First-principles data

Compound; Space group; System; Method; Remark; Result; observed
L10 PdCo; -; (001) plane strained biaxially by -1%; DFT (PBEsol); -; mean atomic volume 13 Å3/atom; -
orthorhombic LiCsGe₂; Imm2, orthorhombic; -; DFT (PBEsol); -; calculated lowest direct band-gap energy E_dir 0.520 eV; -
orthorhombic GaCo₂Fe; Cmmm, orthorhombic; (001) plane strained biaxially by +1%; DFT (PBEsol); doubtful; "near-Fermi-level density of states (DOS, window half-width ≈ 0.2 eV) 0.362 states/eV per atom; degree of spin polarisation around E_F 24.80 %"; -
monoclinic CuNiTi₂; P2₁/m, monoclinic; -; EAM (force field); -; mean atomic volume 15 Å3/atom; -
tetragonal Cd₃Sn₂Se₄Te; I4mm, tetragonal; -; DFT (LDA); -; "ρ 6.970 g/cm3; avg. NN distance r_NN 2.806 angstrom; unit cell dimension a 4.098 angstrom; c-axis length 28.89 angstrom; average distance from the Cd site to its 6 nearest neighbors 2.878 angstrom"; -
monoclinic AlLaK₂Te₄; C2/m, monoclinic; -; DFT (PBEsol); -; minimum optical phonon frequency ω_min at the Γ point (imaginary modes negative) 44.51 cm-1; -
trigonal InGa₂SbBi₂; P3m1, trigonal; (0001) plane strained biaxially by +0.75%; AM05; -; near-Fermi-level density of states (DOS, window half-width ≈ 0.2 eV) 0.073 states/eV per atom; -
LaYAl2O6; I-42m; +1% biaxial strain in the (100) plane; PET-OMAD-S (machine-learned potential); -; "E_strain 2.532 meV/atom; mean in-plane stress σ_∥ (positive = tensile) 3.801 GPa"; -
AlB3N2P2; R3m; -; MACE-MPA-0 (machine-learned potential); -; ΔE_f -0.5 eV atom⁻¹; -
monoclinic Ni₃Pd₄Co₃; Cm, monoclinic; -0.8% uniaxial strain parallel to [100]; PET-OMat-S (machine-learned potential); -; mean atomic volume 13 Å3/atom; -
orthorhombic Ti₂CaBaO₆; Amm2, orthorhombic; (001) plane strained biaxially by +2%; DFT (PBE); -; conduction-band effective mass 0.88 m₀; -
monoclinic AlInS₃; C2/m, monoclinic; -; DFT (PBE); -; calculated lowest direct band-gap energy E_dir 0.897 eV; -
rhombohedral Sn₆Ge₃Si; R3m, rhombohedral; -; DFT (PBE); -; mean atomic volume 31 Å3/atom; -
monoclinic GaInSc₂N₄; P2₁/m, monoclinic; (001) plane strained biaxially by -2.4%; DFT (PBEsol); -; mean atomic volume 11 Å3/atom; -
rhombohedral SbNiO₃; R3, rhombohedral; -; DFT (PBE); -; magnetic moment 0.0 μB/atom; -
C16 Zr2Ni; I4/mcm; +3% biaxial strain in the (001) plane; DFT (PBE); -; mean atomic volume 19 Å3/atom; unstrained Zr2Ni (I4/mcm): volume 18.47 Å³/atom (diffraction)
rhombohedral InScO₃; R32, rhombohedral; (0001) plane strained biaxially by -1.5%; RPBE; -; mean atomic volume 13 Å3/atom; -
Zn5Se4Te; I-4m2; -; DFT (r2SCAN); -; calculated band gap E_g 1.6 eV; -
AuCuSnBi; P3m1; -1% biaxial strain in the (11-20) plane; DFT (PBE); -; "near-Fermi-level density of states (DOS, window half-width ≈ 0.2 eV) 0.447 states/eV per atom; mean Fermi velocity ⟨v_F⟩ 7.903 10⁵ m/s; E_strain 1.368 meV/atom; mean in-plane stress σ_∥ (positive = tensile) -0.922 GPa"; -
C14 Mn₂Ta; -; -; DFT (PBEsol); -; near-Fermi-level density of states (DOS, window half-width ≈ 0.4 eV) 1.422 states/eV per atom; -
rhombohedral Al₂In₂O₃S₃; R3, rhombohedral; external pressure of 10 GPa; DFT (r2SCAN); -; calculated band gap E_g 0.0 eV; -
orthorhombic AlCuTa; Cmmm, orthorhombic; -; MACE-MPA-0 (machine-learned potential); -; "G_H 56.54 GPa; VRH-averaged elastic modulus E 150.4 GPa; Poisson's ratio (Hill) 0.330; polycrystalline longitudinal sound velocity 4.708 km/s; shear sound speed (polycrystalline) 2.372 km/s; θ_D from the mean sound velocity 321.4 K"; -
double perovskite Cs2NaScCl6; Fm-3m; -; hybrid DFT (HSE06); -; calculated lowest direct band-gap energy E_dir 5.639 eV; -
MgCdS2; P3m1; +1% uniaxial strain along [1-100]; DFT (PBE); -; "minimum optical phonon frequency ω_min at the Γ point (imaginary modes negative) 64.48 cm-1; direction-averaged optical dielectric constant 4.900; isotropically averaged refractive index n(λ → ∞) 2.214"; -
orthorhombic AgSbF₄; Cmmm, orthorhombic; -; DFT (PBEsol); -; mean atomic volume 17 Å3/atom; -
tetragonal IrMoWO₉; P4mm, tetragonal; -; PET-OMAD-S (machine-learned potential); -; minimum optical phonon frequency ω_min at the Γ point (imaginary modes negative) -212.6 cm-1; -
K3TaNb2O9; P4mm; +2% uniaxial strain along [110]; MACE-MPA-0 (machine-learned potential); -; mean atomic volume 14 Å3/atom; -
AgCu3O2; R-3m; -; HSE06+D3(BJ); -; calculated band gap E_g 1.9 eV; -
orthorhombic AlCuTa₂; Pmmm, orthorhombic; -; PET-OMat-S (machine-learned potential); -; bulk modulus B 163 GPa; -
monoclinic InSc₂Y₃N₆; Cm, monoclinic; -; DFT (PBEsol); -; calculated band gap E_g 0.4 eV; -
monoclinic Ti₂ZrPb₃O₉; Cm, monoclinic; -; MACE-MPA-0+D3(BJ) (machine-learned potential); -; minimum optical phonon frequency ω_min at the Γ point (imaginary modes negative) 37.63 cm-1; -
monoclinic Al₃BP₄; Cm, monoclinic; -; DFT (PBE); -; mean radius of the first coordination shell around the phosphorus site 2.249 angstrom; -